DFT results

[DFT-HSE06] GaAl5N5P [Cm]: calculated max. energy gap near E_F = 1.560 eV, calculated ε(lowest unoccupied) − ε(highest occupied) = 1.560 eV
[DSH] HgC4N2H4Br2 [C2/m], neutral H vacancy, 26-atom cell: calculated max. energy gap near E_F = 4.633 eV, calculated ε(lowest unoccupied) − ε(highest occupied) = 4.633 eV, cell spin magnetic moment = 1 Bohr magnetons, largest atomic spin magnetic moment = 0.324 Bohr magnetons
[DFT-HSE06] LaSi2TaO8 [I-4], neutral tantalum on the silicon site (site 2 of 2), 24 atoms/cell: calculated max. energy gap near E_F = 3.815 eV, calculated ε(lowest unoccupied) − ε(highest occupied) = 0.104 eV, cell spin magnetic moment = 1 Bohr magnetons, largest atomic spin magnetic moment = 0.241 Bohr magnetons
[DFT-PBEsol] CaPb2Br6, neutral Pb vacancy in a sheet, 27-atom cell: calculated max. energy gap near E_F = 2.793 eV, calculated ε(lowest unoccupied) − ε(highest occupied) = 0.276 eV
[DFT-HSE06] ScTaO4 [Pmn21], P substituting for O (site 2 of 4), 1 in 16: calculated max. energy gap near E_F = 2.039 eV, calculated ε(lowest unoccupied) − ε(highest occupied) = 2.039 eV, cell spin magnetic moment = 1 Bohr magnetons, largest atomic spin magnetic moment = 0.500 Bohr magnetons
[DFT-PBEsol] ordered Cd0.25Zn0.75Se [Cm], aluminum atom occupying a zinc lattice site (site 1 of 3), 1 out of 12: calculated max. energy gap near E_F = 0.886 eV, calculated ε(lowest unoccupied) − ε(highest occupied) = 0.000 eV [experiment: Cd0.25Zn0.75Se (alloy, F-43m): band gap 2.46 eV (film, 15 K, photoluminescence)]
[RS-DDH] 4H-tin(IV) sulfide, boron atom occupying a tin lattice site, 1 out of 8: calculated max. energy gap near E_F = 0.505 eV, calculated ε(lowest unoccupied) − ε(highest occupied) = 0.000 eV, cell spin magnetic moment = 1 Bohr magnetons, largest atomic spin magnetic moment = 0.223 Bohr magnetons [experiment: undoped SnS2 (4-layer polytype, P63mc): band gap 2.22 eV (optical absorption)]
[DFT-PBEsol] cubic double perovskite strontium aluminum niobate, gallium atom occupying an aluminum lattice site, 1 out of 4: calculated max. energy gap near E_F = 3.174 eV, calculated ε(lowest unoccupied) − ε(highest occupied) = 3.174 eV
[RS-DDH] alpha-Y2NCl3, bromine atom occupying a chlorine lattice site (3-fold site), 1 out of 12: calculated max. energy gap near E_F = 5.613 eV, calculated ε(lowest unoccupied) − ε(highest occupied) = 5.613 eV
[DFT-HSE06] ordered Ba0.75Ca0.25F2 [I4/mmm], neutral calcium on the barium site (site 2 of 2), 24 atoms/cell: calculated max. energy gap near E_F = 8.331 eV, calculated ε(lowest unoccupied) − ε(highest occupied) = 8.331 eV
[N12-SX] stannite-type Cu2ZnGeTe4 (remark: doubtful): calculated max. energy gap near E_F = 0.476 eV, calculated ε(lowest unoccupied) − ε(highest occupied) = 0.476 eV
[HISS] weberite calcium pyroantimonate: calculated max. energy gap near E_F = 4.888 eV, calculated ε(lowest unoccupied) − ε(highest occupied) = 4.888 eV [experiment: band gap 4.5 eV (orthorhombic, powder, UV-vis diffuse reflectance)]
[DSH] ordered Ga0.875Al0.125P0.375As0.625 [Cm]: calculated max. energy gap near E_F = 1.949 eV, calculated ε(lowest unoccupied) − ε(highest occupied) = 1.949 eV
[DFT-HSE06] C-type lanthanum(III) oxide, niobium atom occupying a lanthanum lattice site (site 1 of 2), 1 out of 16 (remark: doubtful: the moment doesn't fit the electron count, so bands are partly filled on this k-mesh): calculated max. energy gap near E_F = 3.200 eV, calculated ε(lowest unoccupied) − ε(highest occupied) = 0.000 eV, cell spin magnetic moment = 1.75 Bohr magnetons, largest atomic spin magnetic moment = 0.726 Bohr magnetons [experiment: La2O3 (C-form, Ia-3): optical gap 5.6 eV (film, onset of strong absorption, UV absorption edge)]
[DFT-HSE06] MgZn2Te3 [I-4m2], neutral interstitial fluorine, 30 atoms/cell: calculated max. energy gap near E_F = 2.334 eV, calculated ε(lowest unoccupied) − ε(highest occupied) = 0.000 eV
[DFT-HSE06] ZrCuSiAs-type LaZnAsO [P4/nmm], Cu substituting for Zn, 1 in 8 (remark: doubtful: the k-mesh, or the interpolation on it, may be too coarse): calculated max. energy gap near E_F = 1.280 eV [experiment: undoped LaZnAsO (P4/nmm): optical gap 1.5 eV (direct allowed; weak absorption tail below 3 eV, assigned with bulk data and calculations, optical absorption)]
[N12] TiSiC2 [P-4m2], nitrogen atom occupying a carbon lattice site, 1 out of 16: calculated max. energy gap near E_F = 0.522 eV, calculated ε(lowest unoccupied) − ε(highest occupied) = 0.000 eV
[TASK] ordered In0.5Al0.5Sb [R3m], neutral indium on the aluminum site (site 1 of 2), 32 atoms/cell: calculated max. energy gap near E_F = 1.217 eV, calculated ε(lowest unoccupied) − ε(highest occupied) = 1.217 eV
[DD-RSH-CAM] scheelite scandium orthovanadate, tantalum atom occupying a vanadium lattice site, 1 out of 8: calculated max. energy gap near E_F = 5.058 eV, calculated ε(lowest unoccupied) − ε(highest occupied) = 5.058 eV [experiment: undoped ScVO4 (I41/amd): optical gap 3.49 eV (77 K, lowest band of the luminescence excitation spectrum)]
[GAM] ordered In0.125Ga0.25Al0.625N [P3m1], cadmium atom occupying an indium lattice site, 1 out of 4: calculated max. energy gap near E_F = 1.555 eV, calculated ε(lowest unoccupied) − ε(highest occupied) = 0.000 eV
[DFT-r2SCAN] Na2CrF4 [P2_1/c]: calculated max. energy gap near E_F = 1.966 eV, calculated ε(lowest unoccupied) − ε(highest occupied) = 1.966 eV
[PBE0-1/3] ilmenite-type zinc metagermanate, niobium atom occupying a zinc lattice site, 1 out of 8: calculated max. energy gap near E_F = 4.322 eV, cell spin magnetic moment = 3 Bohr magnetons, largest atomic spin magnetic moment = 1.694 Bohr magnetons
[HSEsol] CsAuS [Cmcm], As substituting for S, 1 in 8 (remark: doubtful): calculated max. energy gap near E_F = 1.252 eV
[DFT-HSE06] ordered Sc2Cd0.5Zn0.5O4 [F-43m], neutral scandium vacancy, 28 atoms/cell: calculated max. energy gap near E_F = 2.761 eV, calculated ε(lowest unoccupied) − ε(highest occupied) = 0.123 eV, cell spin magnetic moment = 3 Bohr magnetons, largest atomic spin magnetic moment = 0.641 Bohr magnetons